{"compound": "Pb₂HfTiO₆", "space_group": "No. 123", "system": "fixed Pb₂HfZrO₆ cell", "method": "r²SCAN", "computed bandgap energy [eV]": 1.83}
{"compound": "BaSrFeH6", "space_group": "F-43m", "method": "LDA", "CBM effective mass [mₑ]": 1.40}
{"compound": "PbH2", "space_group": "Fm-3m", "method": "LDA", "mean magnitude of the group velocity on the Fermi surface [10⁵ m/s]": 7.149}
{"compound": "MnCoPd", "space_group": "No. 156", "method": "r²SCAN", "density of electronic states g(E) within roughly 0.2 eV on either side of the Fermi level [states/eV per atom]": 0.747, "mean magnitude of the group velocity on the Fermi surface [10⁵ m/s]": 4.239, "spin polarization near the Fermi level [%]": -66.43, "maximum local spin moment [μ_B]": 3.897}
{"compound": "SiP", "system": "sheet, -1% biaxial strain in its plane", "method": "r²SCAN", "computed bandgap energy [eV]": 2.23}
{"compound": "Pd6Si2Ge", "space_group": "P-62m", "method": "PBEsol", "density of electronic states g(E) within roughly 0.4 eV on either side of the Fermi level [states/eV per atom]": 0.204, "relative energy E_rel (reference: P6̄ ordering) [meV atom⁻¹]": 34.27}
{"compound": "AlIn3P4", "space_group": "P-43m", "system": "-1% uniaxial strain along [110]", "method": "HSE06@PBE", "computed bandgap energy [eV]": 1.96, "expt.": "AlIn3P4 (alloy, P63mc): band gap 2.05 eV (nanostructure, 300 K, cathodoluminescence)"}
{"compound": "Sc2GaAlO6", "space_group": "P-6m2", "method": "r²SCAN", "remark": "doubtful: it includes the strain energy of another functional's geometry", "formation energy from the elements [eV per atom]": -3.30}
{"compound": "Na₆CSe", "space_group": "No. 187", "method": "PBEsol", "formation energy from the elements [eV per atom]": 0.15}
{"compound": "InAl₅P₆", "space_group": "No. 25", "method": "PBEsol", "remark": "doubtful", "total (electronic + ionic) dielectric constant": 11.0}
{"compound": "CdCu3O4", "space_group": "Pm", "system": "+2.4% biaxial strain in the (001) plane", "method": "PBEsol", "volume per atom [Å³/atom]": 11.9}
{"compound": "NiRhCo₂", "space_group": "No. 156", "method": "PBE", "magnetic moment [μB per atom]": 1.14}
{"compound": "GaTaC₂", "space_group": "No. 156", "method": "PET-OMAD-S (machine-learned potential)", "VRH shear modulus G [GPa]": 50.61, "VRH Young's modulus [GPa]": 137.3, "elastic stiffness c11 [GPa]": 258.8, "elastic stiffness c12 [GPa]": 142.2, "elastic stiffness c13 [GPa]": 103.0, "elastic stiffness c33 [GPa]": 232.1}
{"compound": "cubic perovskite lanthanum gallate", "method": "MACE-MPA-0 (machine-learned potential)", "relative total energy (R3̄c phase taken as zero) [meV atom⁻¹]": 56.07}
{"compound": "hexagonal close-packed titanium", "method": "PBEsol", "resistivity–mean free path product in the basal plane [10⁻¹⁶ Ω m²]": 12.43, "ρλ along the c-axis [10⁻¹⁶ Ω m²]": 9.863}
{"compound": "MgNi₂O₄", "space_group": "No. 141", "method": "r²SCAN", "magnetic moment [μB per atom]": 0.29}
{"compound": "ZrVW", "space_group": "No. 74", "system": "biaxially strained by -1.5% in the (001) plane, cell otherwise fixed", "method": "rev-vdW-DF2", "computed bandgap energy [eV]": 0.00}
{"compound": "NaMgF3", "space_group": "Pnma", "method": "PBEsol0", "computed bandgap energy [eV]": 10.02}
{"compound": "LuPtBi", "space_group": "No. 129", "method": "PET-OMAD-S (machine-learned potential)", "volume per atom [Å³/atom]": 25.2}
{"compound": "cubic barium ruthenate", "method": "PBEsol", "spin polarization near the Fermi level [%]": 4.20}
{"compound": "ZrHf₂NbN₄", "space_group": "No. 65", "method": "PBEsol", "density of electronic states g(E) within roughly 0.2 eV on either side of the Fermi level [states/eV per atom]": 0.361}
{"compound": "Al₃PAs₂", "space_group": "No. 44", "method": "LDA", "remark": "doubtful", "CBM effective mass [mₑ]": 0.31}
{"compound": "h-boron nitride", "system": "+1.6% axial strain along [112̄0] at fixed cross-section", "method": "LDA", "energy difference ΔE with respect to the unstrained lattice [meV atom⁻¹]": 6.090, "stress along the uniaxial loading direction (positive for tension) [GPa]": 14.17}
{"compound": "Ge₂OF₂", "space_group": "No. 12", "system": "biaxially strained by -0.5% in the (001) plane", "method": "rev-vdW-DF2", "energy difference ΔE with respect to the unstrained lattice [meV atom⁻¹]": 0.259, "average of the two in-plane principal stresses (tension taken as positive) [GPa]": -0.137}